r2SCAN+rVV10 run on Ag3 Cu1 Fr2 Rb2 Te4 [Cm] finished: mean atomic volume = 34.9 Å^3/atom
PET-OMAD-S (machine-learned potential) run on Ruddlesden–Popper Cs2CdCl4 [I4/mmm] finished: mean atomic volume = 32.7 Å^3/atom; vs observed: volume 33.36 Å³/atom (diffraction)
DFT-HSE06 run on As1 Ba1 O6 Sb1 [P312], at 16 GPa finished: change in cell volume = -11.40 %
DFT-HSE06 run on Ba1 Pd1 Si2 Sn1 [I4mm] finished: calculated E_gap = 0.00 eV
HISS run on L12 trititanium aluminide finished: density of electronic states g(E) within roughly 0.2 eV on either side of the Fermi level = 0.622 states/eV per atom
rMS-RPBEl run on delafossite silver indium oxide, +1.2% uniaxial strain along [1-100] finished: mean atomic volume = 15.3 Å^3/atom; vs observed: unstrained AgInO2 (R-3m): volume 14.63 Å³/atom (diffraction)
r2SCAN+SOC run on Zr3Pd4As4 [I-42m] finished: mean atomic volume = 20.3 Å^3/atom
DFT-HSE06 run on Al1 Au1 S2 [C2/c], +1.5% biaxial strain in the (001) plane finished: calculated minimum direct energy gap = 2.080 eV
DFT-PBEsol run on Al1 Na1 O6 Pb2 [R3] finished: formation energy = -1.56 eV/atom
PET-OMat-S (machine-learned potential) run on Cl3 Hg1 I1 Li2 [P1] finished: G_VRH = 6.24 GPa, VRH-averaged elastic modulus E = 16.28 GPa, Hill-averaged Poisson ratio = 0.306, polycrystalline longitudinal sound velocity = 2.480 km s⁻¹, isotropic aggregate VS = 1.312 km s⁻¹, Debye characteristic temperature from elastic data = 141.6 K
MACE-MPA-0+D3(BJ) (machine-learned potential) run on Mg1 O2 Zn1 [C2/m], -2% uniaxial strain along [010] finished: mean atomic volume = 9.5 Å^3/atom
HSE06+BSE run on AcScWO6 [P312] finished: Eb (lowest direct exciton) = 1.136 eV, first bright exciton energy EX = 3.999 eV, refractive index at 589 nm including excitonic effects = 2.138